* NaI (space group #225), -1.5% uniaxial strain along [111]: DFT (r2SCAN) volume per atom 33.6 Å³/atom [lab value: unstrained NaI (Fm-3m): volume = 33.90 Å³/atom (diffraction)]
* CaTiO2Te (space group #123): DFT-PBE (remark: doubtful) directional harmonic mean hole mass ⟨1/mh*⟩⁻¹ 1.646 mₑ
* Al3As2Sb (space group P3m1), -0.75% uniaxial strain along [1-100]: SevenNet-l3i5 (machine-learned potential) elastic strain energy 0.325 meV atom⁻¹, σ_uniaxial (tensile > 0) -0.541 GPa
* InAlPSb (space group #25), +1.5% biaxial strain in the (010) plane: hybrid DFT (HSE06) calculated energy gap 0.85 eV
* CoNi6Cu (space group #123), +1.6% uniaxial strain along [001]: DFT-PBEsol volume per atom 10.5 Å³/atom
* LaNi3 (space group #166), +2% uniaxial strain along [1-100]: DFT-PBEsol elastic strain energy 1.967 meV atom⁻¹, σ_uniaxial (tensile > 0) 2.178 GPa
* InGaAlP3 (space group #8), at 4 GPa: GFN1-xTB (tight binding) volume per atom 22.0 Å³/atom
* CuBiF4 (space group #166), at 10 GPa: LAK (remark: doubtful) directional harmonic mean hole mass ⟨1/mh*⟩⁻¹ 5.951 mₑ